DFT results

## MgGa2SiAs4 in No. 5
evGW0@r²SCAN results
theoretical Eg: 1.4 eV

## mawsonite (Cu6Fe2SnS8), +3% isotropic strain within the (001) plane
PET-OMat-S (machine-learned potential) results
remark: not the ground state
ΔE vs. the undeformed cell: 9.220 meV/atom
average in-plane stress (tensile positive): 2.809 GPa

## Ge3Bi2Se3Te3 in No. 160
r²SCAN+rVV10 results
V/N: 28 Å^3/atom

## ordered BaZn3.5Cd0.5 in No. 115
DFT-PBEsol results
V/N: 22 Å^3/atom

## TaS in P63/mmc
DFT-PBEsol results
Debye temperature from elastic constants: 401.5 K

## body-centered cubic niobium, shear strain of +5.4% between the [110] and [001] directions
DFT (r2SCAN) results
remark: doubtful: the k-mesh, or the interpolation on it, may be too coarse
ΔE vs. the undeformed cell: 1.848 meV/atom
tangential stress: 0.636 GPa

## CsNa2SbSe4 in No. 121, -0.8% axial strain in the [100] direction
hybrid DFT (HSE06) results
electron effective mass m*: 0.79 m_0

## Na2ZrSeO6 in No. 148, -1% isotropic strain within the (0001) plane
hybrid DFT (HSE06) results
theoretical Eg: 3.9 eV

## Nb3InN in No. 63
PET-MAD-S 1.6 (machine-learned potential) results
E_f: -0.6 eV/atom

## selenium trioxide (SeO3) in No. 40
DFT (LDA) results
electron effective mass m*: 0.77 m_0

## SrVAlS4 in No. 125
PET-OMat-S (machine-learned potential) results
remark: without LO-TO splitting
highest-frequency Γ mode without LO–TO splitting: 466 cm⁻¹

## C18H19F2FeN6O3S2 in No. 9
optPBE-vdW results
remark: doubtful
V/N: 10 Å^3/atom

## Fe2Pd6Au in No. 69, ferromagnetic (110) planes stacked antiferromagnetically
DFT-PBEsol results
mass density: 12.21 g/cm³
average nearest-neighbor distance ⟨dNN⟩: 2.638 Å

## C2N2O6S2 in No. 15, pressurized to 6 GPa
HSE12s results
theoretical direct gap Eg,dir: 5.464 eV

## SrCu5Te6 in No. 12
AM05 results
D(E) averaged from about 0.4 eV below to about 0.4 eV above EF: 0.412 states/eV per atom

## Ga2AlAs2P in No. 156
DFT-PBEsol results
wavenumber of the lowest-lying optical phonon at the Brillouin zone centre (negative if imaginary): 39.16 cm⁻¹

## RaPtCl6 in No. 166
PET-MAD-S 1.6 (machine-learned potential) results
C44: 18.78 GPa
Poisson's ratio νH in the Hill approximation: 0.258
polycrystalline longitudinal elastic wave velocity vl: 2.889 km/s
S-wave velocity of the polycrystalline material: 1.649 km/s
Debye temperature from elastic constants: 181.1 K

## Cd2Zn5Te7 in No. 160, -0.5% isotropic strain within the (0001) plane
DFT-PBEsol results
theoretical direct gap Eg,dir: 0.839 eV

## PbCu2O3 in No. 59
MACE-MPA-0 (machine-learned potential) results
remark: doubtful: it relaxed to a cell whose proportions differ from the given one's by over 8%
Debye temperature from elastic constants: 228.6 K

## ordered PuAs0.75P0.25 in No. 221
hybrid DFT (HSE06) results
theoretical Eg: 0.0 eV

## CV2 in No. 60
PBEsol+DMFT results
long-time d-shell moment in the paramagnet (maximum over sites): 0.091 μB
maximum instantaneous local moment of a d shell: 1.794 μB
quasi-particle mass in units of the bare band mass: 1.220

## La2Au4Zn2AlGa in C222, +5.4% shear strain between [100] and [010]
HSEsol results
remark: doubtful: the k-mesh, or the interpolation on it, may be too coarse
D(E) averaged from about 0.2 eV below to about 0.2 eV above EF: 0.524 states/eV per atom

## GeIrF6 in No. 148
hybrid DFT (HSE06) results
theoretical Eg: 0.0 eV

## Ag4SrCS in P-6m2
DFT-PBEsol results
E_f: 0.5 eV/atom

## CsBe4As3 in No. 123
DFT (r2SCAN) results
electron effective mass m*: 0.36 m_0

## EuZnSbF in P4/nmm, +0.75% shear strain between [001] and [100]
DFT-PBEsol results
average nearest-neighbor distance ⟨dNN⟩: 2.604 Å
d_min(Sb–first shell): 2.705 Å
maximum first-shell bond length around antimony: 2.716 Å

## CsCl-type lead sulfide
DFT-PBEsol results
V/N: 23 Å^3/atom
experiment: PbS (Fm-3m): volume = 25.91 Å³/atom (150 K, diffraction)

## RbPrSe2 in R-3m, +1.6% biaxial strain in the (10-10) plane
hybrid DFT (HSE06) results
maximum local spin moment: 1.912 μB

## In2Al5As6P in No. 160
DFT-PBEsol results
E_f: -0.4 eV/atom

## hexagonal diamond silicon, shear strain of +1.5% between the [11-20] and [0001] directions
hybrid DFT (HSE06) results
remark: doubtful
electron effective mass m*: 0.27 m_0
experiment: unstrained Si (phase not stated): electron mass = 0.19 m_e (light electrons (smaller of two masses))

## ZnAl2B6 in No. 194
hybrid DFT (HSE06) results
remark: doubtful: it includes the strain energy of another functional's geometry
total energy with respect to the P6/mmm configuration with 50% unlike-atom pairs: 5.864 meV/atom

## ordered Mg0.5Zn0.5Se in No. 1
hybrid DFT (HSE06) results
V/N: 25 Å^3/atom